magnesium orthogermanate (space group P-3m1) by rigid-ion Morse (force field) -> bulk elastic modulus 108 GPa; vs experiment: Mg2GeO4 (Pnma): bulk modulus = 124.6 GPa (powder, synchrotron XRD in a diamond-anvil cell)
AlGaNi2 (space group P4/mmm) by DFT-r2SCAN -> bulk elastic modulus 178 GPa
AgInSr (space group Imm2) by PET-OMAD-S (machine-learned potential) -> bulk elastic modulus 42 GPa
As2BePPb2SbZn (space group P1) by PET-MAD-S 1.6 (machine-learned potential) -> bulk elastic modulus 56 GPa
GeHfO7SiSn (space group P1) by MACE-MPA-0 (machine-learned potential) -> bulk elastic modulus 105 GPa
As5Ga4In (space group I-4) by DFT-PBEsol -> bulk elastic modulus 66 GPa
AsMg4N6P (space group Cm) by DFT-PBEsol -> bulk elastic modulus 144 GPa
IrNi3Y2 (space group R-3m) by DFT-HSE06 -> bulk elastic modulus 144 GPa
AuCrO2 (space group Cmcm) by DFT-PBEsol -> bulk elastic modulus 180 GPa
Ge2PbSi5 (space group P3m1) by DFT-HSE06 -> bulk elastic modulus 76 GPa
RuV2 (space group P4/mmm) by GAM -> bulk elastic modulus 220 GPa
O8PbZr3 (space group P-43m) by DFT-PBEsol (remark: doubtful: the cell is unstable against strain in DFT) -> bulk elastic modulus 215 GPa
LaRh2Zn4 (space group I4/mmm) by DFT-PBEsol -> bulk elastic modulus 130 GPa
Co4HfSc (space group F-43m) by DFT-PBEsol -> bulk elastic modulus 201 GPa
N3TaTi2 (space group P63mc) by MACE-MPA-0 (machine-learned potential) -> bulk elastic modulus 225 GPa
HfLi4S4 (space group I-42m) by HSE12s -> bulk elastic modulus 26 GPa